According to PET-OMat-S (machine-learned potential), Co<sub>2</sub>FeGa intermetallic (space group P4/mmm, tetragonal) has a lowest optical phonon at the zone centre (negative if imaginary) of 124.3 cm⁻¹. In the lab, BAs (F-43m) shows a volume of 13.63 Å³/atom (diffraction). According to AM05, cubic boron arsenide (space group F-43m, cubic) has a volume of 14 Å³ per atom. At the r2SCAN meta-GGA level, Cd2SSe (space group I41/amd) (+0.75% biaxial strain in the (001) plane) (remark: without LO-TO splitting) shows a top optical phonon of 247 cm⁻¹. According to SevenNet-l3i5 (machine-learned potential), Heusler MnCo2Sb (space group Fm-3m) has a volume of 14 Å³ per atom. According to r2SCAN meta-GGA, the lithium cadmium arsenide LiCdAs (space group P6<sub>3</sub>mc, hexagonal) (remark: doubtful: the gap is so narrow that the bands may be inverted) has a mean electron mass of 0.03 electron masses. At the r2SCAN meta-GGA level, the calcium zinc fluoride CaZnF<sub>5</sub> (space group C2/c, monoclinic) shows a bulk modulus of 75 GPa. According to PET-MAD-S 1.6+D3(BJ) (machine-learned potential), AuK4RbP2 (space group R-3m) has a volume of 29 Å³ per atom. At the DFT (PBEsol) level, LaNiGa3 (space group I-4m2) shows a density of states within about 0.2 eV of the Fermi level of 0.510 states/eV per atom. At the HSE06 hybrid DFT level, K2MnCl4Br2 (space group I4/mmm) shows a lattice constant a of 7.101 Å, a lattice constant c of 10.12 Å, a density of 2.830 g/cm³, a mean distance to the nearest neighbour of 2.599 Å, a shortest distance from K to its first shell of neighbours of 3.551 Å and a longest distance from K to its first shell of neighbours of 3.571 Å. At the DFT (PBEsol) level, AlVO4 (space group P2/c) shows a static permittivity of 33. According to DFT (PBEsol), lutetium tantalate (LuTaO<sub>4</sub>) (space group Cmcm, orthorhombic) (remark: without LO-TO splitting) has a top optical phonon of 902 cm⁻¹. At the DFT-LDA level, Cu<sub>5</sub>Sn intermetallic (space group F-43m, cubic) shows a density of states within about 0.2 eV of the Fermi level of 0.391 states/eV per atom. At the rVV10 level, TiMoS<sub>2</sub>Te<sub>2</sub> (space group P3m1, trigonal) (strained +4.5% in shear between [11-20] and [0001]) (remark: without LO-TO splitting) shows a top optical phonon of 374 cm⁻¹. At the r2SCAN meta-GGA level, Ga<sub>3</sub>B<sub>2</sub>P<sub>5</sub> (space group R3m, rhombohedral) (in the Ga<sub>3</sub>B<sub>2</sub>As<sub>5</sub> lattice) shows a mean distance to the nearest neighbour of 2.213 Å and a mean distance from the P site to its first shell of neighbours of 2.308 Å. At the HSE06 hybrid DFT level, ordered In<sub>0.5</sub>Ga<sub>0.5</sub>P<sub>0.5</sub>Sb<sub>0.25</sub>As<sub>0.25</sub> (space group P2, monoclinic) shows a theoretical band gap of 0.6 eV. At the HISS level, Rh<sub>3</sub>NiGa<sub>2</sub> intermetallic (space group P-3m1, trigonal) (strained +2.25% in shear between [0001] and [11-20]) shows a net moment of 0.3 μB per atom. According to r2SCAN meta-GGA, the sodium magnesium zirconium telluride Na<sub>2</sub>MgZrTe<sub>4</sub> (space group P2/m, monoclinic) has a volume of 29 Å³ per atom. At the HSE06 hybrid DFT level, CdHgTe2 (space group Pmn21) shows a theoretical band gap of 0.7 eV. At the DFT (PBEsol) level, strontium metatantalate (SrTa<sub>2</sub>O<sub>6</sub>) (space group C2/m, monoclinic) (strained +2.4% in shear between [100] and [010]) shows an energy relative to the unstrained cell of 1.205 meV/atom and a shear stress of 1.105 GPa. According to DFT (PBEsol), SrNiCl6 (space group R-3m) has a shear modulus (Hill average) of 9.61 GPa, a Young's modulus (Hill average) of 24.46 GPa, an elastic constant C11 of 16.85 GPa, an elastic constant C12 of 9.08 GPa, an elastic constant C13 of 21.39 GPa and an elastic constant C33 of 80.67 GPa. At the RS-DDH level, ordered Sn<sub>0.5</sub>Si<sub>0.5</sub>O<sub>2</sub> (space group Cmmm, orthorhombic) ([001] axis strained uniaxially by +2%) shows a theoretical band gap of 4.7 eV. Experimentally, Fe3Ga (Fm-3m) has an ordered moment of 2.5 μB (for Fe). At the r2SCAN meta-GGA level, L12 Fe<sub>3</sub>Ga shows a density of states within about 0.4 eV of the Fermi level of 0.453 states/eV per atom, a spin polarisation near the Fermi level of -44.12 % and a largest spin moment on one atom of 2.594 μB. At the sX-LDA level, fluorite-type cobalt disilicide (space group Fm-3m, cubic) shows a theoretical band gap of 0.0 eV. According to DFT (PBEsol), Li2Hg2TeSe (space group C2/m) has a volume of 25 Å³ per atom.